Computed values

crystal; symmetry; system; experiment; method; remark; result
trigonal Ti₄CN₃; P3̄m1; neutral carbon monovacancy, calculated in a cell of 32 atoms; -; DFT-PBEsol; -; density of states N(E) averaged over approximately EF ± 0.4 eV 0.344 states/eV per atom
orthorhombic SrBiO₂Cl; Cmcm; (100) facet, 5.7 Å thick film; -; r²SCAN+D3(BJ); -; E_vac − E_VBM 6.37 eV
Mg3Zn2CdO6; P31m; Cu substituting for Zn, 1 in 6; -; DFT-r2SCAN; -; "net spin magnetisation per cell 1 μB; maximum local spin moment 0.634 μB"
barium disilicide; -; slab cut parallel to the (112̄0) plane, around 10 angstroms thick, outermost barium swapped out for yttrium; -; DFT-PBE; -; work function φ 4.29 eV
fcc aluminum; -; (001) facet, 8.0 Å thick film; work function 4.41 eV (fcc, (001) face); DFT-PBEsol; -; work function φ 4.31 eV
hexagonal Pd₂Ge; -; (101̄0) facet, 5.8 Å thick film; -; SevenNet-l3i5 (machine-learned potential); -; surface energy σ 1.03 J m⁻²
Ga3AlN4; P3m1; (11-20) surface, 8.0 Å film; -; DFT-PBE; -; E_vac − E_CBM 3.95 eV
tetragonal rhenium nitride tetrachloride; I4; tungsten substituting for rhenium, sublattice concentration 1/4; -; rev-vdW-DF2; -; "unit-cell edge length a 8.203 Å; c 3.992 Å; average distance from the dopant site to its nearest neighbor 1.768 Å; change in cell volume per atom -0.116 %"
ZrSn2; Fddd; (010) surface, 12.1 Å film; -; DFT-PBE; -; "mean NN distance 2.972 Å; film thickness (nucleus to nucleus) 11.13 Å; shortest nearest-neighbor distance 2.913 Å"
trigonal MgCdSe₂; P3m1; (112̄0) facet, 6.5 Å thick film; -; HSE06@PBE; -; E_vac − E_CBM 3.61 eV
WTiC2; R-3m; (11-20) surface, 4.6 Å film; -; DFT-PBEsol; -; surface energy σ 3.49 J m⁻²
trigonal NaScAg₂AsP; P321; -; -; PET-MAD-S 1.6 (machine-learned potential); -; "polycrystalline transverse sound velocity 2.468 km/s; θD from elastic constants 306.7 K"
rhombohedral SnHfO₃; R3̄; free-standing 2D crystal, 1L nanosheet; -; r²SCAN+rVV10; -; E_vac − E_CBM 1.85 eV
Pb2SeTe; R-3m; As substituting for Se, 1 in 7; -; DFT-PBE; -; "unit-cell edge length a 4.502 Å; c 22.20 Å; ⟨d⟩ from the doped site to its 6 NNs 3.025 Å; change in cell volume per atom -1.089 %"
orthorhombic HfTa₂Ge₆; C222; neutral germanium monovacancy (next to 5 Ge, 3 Hf and 2 Ta), calculated in a cell of 36 atoms; -; DFT-PBEsol; -; density of states N(E) averaged over approximately EF ± 0.4 eV 0.334 states/eV per atom
BiSb3Te6; Pm; sheet, 2 layers; -; PBE+D3(BJ); -; E_vac − E_CBM 4.32 eV
rhombohedral WSTe; R3m; free-standing 2D crystal, 3 layers thick; -; r²SCAN+rVV10; doubtful; work function φ 3.02 eV
trigonal TiWCN; P3m1; -; -; PET-MAD-S 1.6 (machine-learned potential); without LO-TO splitting; maximum zone-center phonon frequency (no LO-TO splitting) 732 cm-1
trigonal Ga₂AlN₃; P3m1; -; Ga2AlN3 (alloy, P63mc): band gap 4.09 eV (film, photoluminescence peak); PW91; -; "calculated widest band gap in the vicinity of the Fermi level 2.272 eV; calculated electronic gap between occupied and empty levels 2.272 eV"
Fe₂AlO₄ spinel; -; germanium substituting for aluminum, sublattice concentration 1/4; -; DFT-PBEsol; -; "unit-cell edge length a 8.278 Å; ⟨d⟩ from the doped site to its 4 NNs 1.786 Å; change in cell volume per atom 0.672 %"
monoclinic GeSi₂N₄; Pm; antimony substituting for germanium (site 1 of 2), sublattice concentration 1/4; -; DFT-PBE; -; "calculated widest band gap in the vicinity of the Fermi level 1.654 eV; calculated electronic gap between occupied and empty levels 0.294 eV"
cubic CoAu₃; Pm3̄m; -; -; DFT-PBE; not the ground state; "density of states N(E) averaged over approximately EF ± 0.4 eV 0.881 states/eV per atom; spin polarisation of the electronic states near the Fermi level -64.64 %; maximum local spin moment 1.919 μB; direction-averaged Drude plasma frequency 6.203 eV; (ρλ)_avg over directions 9.368 10⁻¹⁶ Ω m²; enthalpy of mixing ΔH_mix with respect to pure Fm3̄m gold and Fm3̄m cobalt 217.1 meV/atom"
HfNb2C3; C2/m; (100) surface, 4.8 Å film; -; DFT-PBE; doubtful; density of states N(E) averaged over approximately EF ± 0.2 eV 0.665 states/eV per atom
tetragonal BaAu₂O₄; I4₁/a; neutral gold monovacancy, calculated in a cell of 28 atoms; -; PBE+D3(BJ); -; "calculated widest band gap in the vicinity of the Fermi level 1.388 eV; calculated electronic gap between occupied and empty levels 0.000 eV"
tetragonal LaNi₂Ge₂; I4/mmm; (100) facet, 8.3 Å thick film; -; r²SCAN+rVV10; -; density of states N(E) averaged over approximately EF ± 0.2 eV 0.592 states/eV per atom
cubic Ga₄SbAs₃; P4̄3m; -; -; MACE-MPA-0 (machine-learned potential); -; volume 25.1 Å³ per atom
rhombohedral SiSn; R3̄m; (112̄0) facet, H-capped slab of thickness 4.2 Å; -; PW91; -; E_vac − E_VBM 5.01 eV
rhombohedral Sb₂SeTe₂; R3m; free-standing 2D crystal, 1L nanosheet; -; PBE+D3(BJ); doubtful; E_vac − E_CBM 4.54 eV
rhombohedral NaScO₂; R3̄m; hafnium substituting for scandium, +4.5% equibiaxial strain parallel to (0001), Hf doping level 14.3%; -; DFT-PBEsol; -; "unit-cell edge length a 3.292 Å; c 15.95 Å; ⟨d⟩ from the doped site to its 6 NNs 2.136 Å; change in cell volume per atom 0.383 %"
tetragonal NiIn₂; I4/mcm; -; -; DFT-r2SCAN; -; density of states N(E) averaged over approximately EF ± 0.4 eV 0.458 states/eV per atom
cubic Ni₂₀B₆Sn₃; Fm3̄m; neutral nickel monovacancy (14-fold site), supercell size: 29 atoms, reference: pure elements; -; DFT-r2SCAN; -; E_f 1.03 eV
hexagonal boron nitride; P6̄m2; -; optical gap 6.04 eV (deep-UV cryogenic micro-photoluminescence of the exciton); HSE06@PBE; -; calculated VBM–CBM gap 5.64 eV